## rock-salt vanadium nitride (Fm$\bar{3}$m)
DFT-PBEsol results
calculated band gap: 0.00 eV
measured: band gap = 0 eV (NaCl type, a metal, no gap)

## orthorhombic Al$_2$Ru$_3$W (Cmmm)
DFT (r2SCAN) results
calculated band gap: 0.00 eV

## monoclinic S$_2$SnTe$_2$Zr (Cm)
HISS+SOC results
calculated band gap: 0.00 eV

## rhombohedral CMgZn (R$\bar{3}$m), 4/4 superlattice
DFT-PBEsol results
calculated band gap: 0.25 eV

## orthorhombic CsRbCd₂SbBi (Pmm2), 1/1 SL
DFT (r2SCAN) results
calculated band gap: 0.00 eV

## rhombohedral NaSbSe$_2$ (R$\bar{3}$m)
DFT-PBEsol results
calculated band gap: 0.59 eV
measured: NaSbSe2 (Fm-3m): band gap = 1.3 eV (298 K, approximate)

## hcp Ni (P63/mmc)
DFT (r2SCAN) results
calculated band gap: 0.00 eV
measured: Ni (Fm-3m): band gap = 0 eV (a metal, no gap)

## orthorhombic AsGa$_4$N$_2$P (Amm2)
r²SCAN+rVV10 results
calculated band gap: 0.00 eV